First-principles data

formula	space group	case	theory	V/N [A^3/atom]	expt.
GaPPd$_5$	P4/mmm, tetragonal	-	rev-vdW-DF2	15.0	-
BMg$_3$N$_3$	P4/mmm, tetragonal	+1% uniaxial strain along [001]	r2SCANh	10.6	unstrained BMg3N3 (P63/mmc): volume 12.46 Å³/atom (diffraction)
Ag$_4$Pt$_5$	I4/mmm, tetragonal	-	DFT-r2SCAN	16.0	-
AsIn$_3$Sb$_2$	P6$_3$mc, hexagonal	-	DFT (LDA)	31.7	-
GeNb	P6$_3$/mmc, hexagonal	-	rSCAN	18.0	-
I$_4$Li$_3$Tl	Cmmm, orthorhombic	-	DFT-PBEsol	30.0	-
InGa4P4Sb	R3m	-	PET-MAD-S 1.6 (machine-learned potential)	22.9	-
Cu$_3$Se$_3$TaTe	R3m, rhombohedral	-	DFT-r2SCAN	23.7	-
CuGaSeTe	Cc, monoclinic	-	DFT-PBEsol	24.0	-
Cs4BeAs2	R-3m	-	SG4	41.5	-
InNTi$_3$	Pmmm, orthorhombic	-	PET-OMAD-S (machine-learned potential)	14.7	-
Be2Al2Si2P3N3	P1	-	DFT-r2SCAN	12.7	-